Simulation summary

1. CoRhAs2 (space group P21/m): r²SCAN elastic constant (C11) 285 GPa, elastic constant (C12) 121 GPa, elastic constant (C13) 111 GPa, elastic constant (C22) 254 GPa, elastic constant (C23) 117 GPa, elastic constant (C33) 232 GPa
2. Fe₆Ni₅Rh (space group Cmmm): r²SCAN electrons per atom (filled shells, Fe 3d) 6.7, band centre from the Fermi level (filled shells, Fe 3d) -3.03 eV, electrons per atom (filled shells, Ni 3d) 8.8, band centre from the Fermi level (filled shells, Ni 3d) -2.29 eV, electrons per atom (filled shells, Rh 4d) 8.5, band centre from the Fermi level (filled shells, Rh 4d) -2.93 eV
3. GeSi₃ (space group P4̄m2): r²SCAN electrons per atom (filled shells, Ge 4s) 1.3, band centre from the valence band top (filled shells, Ge 4s) -9.38 eV, electrons per atom (filled shells, Ge 4p) 2.8, band centre from the valence band top (filled shells, Ge 4p) -3.62 eV, electrons per atom (filled shells, Si 3p) 2.8, band centre from the valence band top (filled shells, Si 3p) -3.76 eV
4. Ti₃O₅F (space group P1̄): HSE06 sizes of the largest moments within atomic spheres (Ti) 0.70 μB
5. CaMg7 (space group P-6m2): r²SCAN states at the Fermi level 0.45 per eV per atom
6. La₆Cu₅Ga (space group Cmmm): r²SCAN energy of formation -0.2 eV per atom
7. Hf4CoNi (space group I422): r²SCAN mean Bader basin volume (Hf) 17.6 Å³, mean Bader basin volume (Co) 18.7 Å³, mean Bader basin volume (Ni) 18.4 Å³
8. Na₂InSbCl₆ (space group R3): r²SCAN+rVV10 electrons per atom (filled shells, Cl 3p) 5.5, band centre from the valence band top (filled shells, Cl 3p) -2.80 eV
9. Mg5In2Al (space group I4/mmm): r²SCAN resistivity times mean free path along worst axis 10.8 ×10⁻¹⁶ Ω m²
10. ScMgCo (space group Cmcm): r²SCAN states at the Fermi level 0.54 per eV per atom
11. post-perovskite NaZnF₃ (space group Cmcm): r²SCAN gap slope with pressure 36.0 meV/GPa, calculated gap slope with log volume -2.62 eV, calculated least direct gap slope with log volume -2.73 eV, hydrostatic bulk modulus 72.7 GPa [expt.: bulk modulus 69.88 GPa (synchrotron X-ray diffraction in a diamond anvil cell)]
12. RbHgAsSe₃ (space group P2₁/m): r²SCAN+rVV10 energy of formation -0.5 eV per atom
13. Lu(OH)Se (space group P21/m): r²SCAN shifted to the HSE06 gap onset of direct absorption at 1 per μm 3.99 eV, calculated onset above band gap 0.84 eV, onset of direct absorption at 10 per μm 4.28 eV, direct absorption at 589 nm 0.00 per μm, efficiency of an ideal solar cell 0.5 μm thick by direct absorption 0.0 %
14. Co₂IrBr₈ (space group P1̄): r²SCAN+U+rVV10 nearest neighbours (Ir–Br) 2.46 Å, nearest neighbours (Co–Br) 2.50 Å
15. Sc₈Zn₂In (space group C2/m): r²SCAN nearest neighbours (Sc–Zn) 2.76 Å, nearest neighbours (Sc–In) 2.99 Å
16. NaUO2(BO3) (space group Pbcm): r²SCAN mean Bader basin volume (Na) 9.3 Å³, mean Bader basin volume (U) 14.2 Å³, mean Bader basin volume (B) 1.5 Å³, mean Bader basin volume (O) 16.3 Å³
17. RbAg₂AsS₄ (space group I4̄2m): r²SCAN+rVV10 mean Bader basin volume (Rb) 24.5 Å³, mean Bader basin volume (Ag) 22.6 Å³, mean Bader basin volume (As) 14.2 Å³, mean Bader basin volume (S) 26.6 Å³
18. Pd₃ZnB (space group Cmmm): r²SCAN states at the Fermi level 0.29 per eV per atom
19. Na₃EuI₆ (space group C2), Mössbauer signal from 151Eu nuclei: r²SCAN+rVV10 isomer shift against EuF3 (Eu) -4.1 mm/s
20. Sr(SH)Cl (space group C2/m): r²SCAN+rVV10 mean electron mass 0.93 electron masses
21. Rb₂Pt(CO₃)₂ (space group C2/m): r²SCAN electrons per atom (filled shells, Rb 4p) 6.0, band centre from the valence band top (filled shells, Rb 4p) -9.90 eV, electrons per atom (filled shells, Pt 5d) 8.4, band centre from the valence band top (filled shells, Pt 5d) -1.80 eV, electrons per atom (filled shells, C 2p) 1.4, band centre from the valence band top (filled shells, C 2p) -7.24 eV
22. Cs₂GeP₄O₁₃ (space group P1̄): r²SCAN volume 15 Å³ per atom
23. Sn3GeSe4 (space group P2/c), 119Sn Mössbauer spectrum: r²SCAN+rVV10 mean isomer shift against CaSnO3 or SnO2 3.64 mm/s
24. La₃PtGa₁₀ (space group Pmmm): r²SCAN energy of formation -0.7 eV per atom
25. La6As2TeS3 (space group C2/m): r²SCAN+rVV10 mean Bader charge (La) 1.59 e, mean Bader charge (As) -1.78 e, mean Bader charge (Te) -1.36 e, mean Bader charge (S) -1.54 e
26. Fe₃Ni (space group P4/mmm): r²SCAN energy of formation 0.0 eV per atom
27. BaPd₂GaAl (space group P4/nmm): r²SCAN nearest neighbours (Pd–Ga) 2.54 Å, nearest neighbours (Pd–Al) 2.58 Å, nearest neighbours (Ba–Ga) 3.44 Å
28. Ag₂AuSb (space group P4/mmm): r²SCAN states at the Fermi level per eV per atom of its element (Ag 4d) 0.052, states at the Fermi level per eV per atom of its element (Au 5d) 0.082, states at the Fermi level per eV per atom of its element (Sb 5s) 0.045, states at the Fermi level per eV per atom of its element (Sb 5p) 0.56
29. KAgYCl5 (space group C2/c): r²SCAN+rVV10 electrons per atom (filled shells, K 3p) 6.0, band centre from the valence band top (filled shells, K 3p) -12.14 eV, electrons per atom (filled shells, Ag 4d) 9.9, band centre from the valence band top (filled shells, Ag 4d) -1.44 eV, electrons per atom (filled shells, Y 4d) 1.6, electrons per atom (filled shells, Cl 3p) 5.5
30. Cs₂SrCo₃F₁₂ (space group C2/m): r²SCAN+U distance to the next valence band of its spin 0.19 eV, distance to the valence top of the other spin 0.80 eV
31. C₂₂H₄₂ (space group P1̄): r²SCAN+rVV10 mean Bader basin volume (C) 8.8 Å³, mean Bader basin volume (H) 6.6 Å³
32. Mg₃Zn₇Ga₂ (space group R3̄m): r²SCAN shear modulus 16.6 GPa, Young's modulus 46.2 GPa, Poisson ratio 0.39, density 5.62 g/cm³, hydrostatic bulk modulus 70.4 GPa, universal anisotropy index 1.6